trigonal TaWMo2C4 (P3m1) | DFT-PBEsol | volume 10.5 Å³/atom
orthorhombic Pt2B (Pnnm) | r2SCAN+SOC | volume 13.1 Å³/atom
rhombohedral PbHfO3 (R-3) | hybrid DFT (HSE06) (remark: doubtful: it relaxed to a cell whose proportions differ from the given one's by over 8%) | volume 19.6 Å³/atom; vs experiment: PbHfO3 (Pbam): volume 13.97 Å³/atom (diffraction)
D022 TaAl3, -1% biaxial strain in the (100) plane | DFT-PBEsol | volume 15.4 Å³/atom; vs experiment: unstrained TaAl3 (I4/mmm): volume 15.75 Å³/atom (293 K, diffraction)
tetragonal MgY2ScAs (P4/mmm) | hybrid DFT (HSE06) | volume 29.9 Å³/atom
C54 TiGe2 (Fddd), +1% biaxial strain in the (001) plane | r2SCAN+SOC | volume 16.1 Å³/atom; vs experiment: unstrained TiGe2 (Fddd): volume 15.97 Å³/atom (diffraction)
r-BN, at 1.5 GPa | r2SCAN+rVV10 | volume 8.5 Å³/atom; vs experiment: BN (F-43m) at ambient pressure: volume 5.91 Å³/atom (diffraction)
tetragonal Ga2Se2Te (I41md) | hybrid DFT (HSE06) | volume 29.3 Å³/atom; vs experiment: volume 28.26 Å³/atom (diffraction)
orthorhombic Ba2MgInZn2Ga4 (C222) | r2SCAN+D3(BJ) | volume 23.2 Å³/atom
orthorhombic CsRb2AuF4 (Imm2) | DFT (LDA) | volume 19.9 Å³/atom
rhombohedral Gd3GaO6 (R3) | MACE-MPA-0 (machine-learned potential) | volume 13.9 Å³/atom; vs experiment: Gd3GaO6 (Cmc21): volume 13.90 Å³/atom (293 K, diffraction)
Cu3Au-type HfPt3 | DFT (LDA) | volume 15.5 Å³/atom; vs experiment: HfPt3 (P63/mmc): volume 15.83 Å³/atom (diffraction)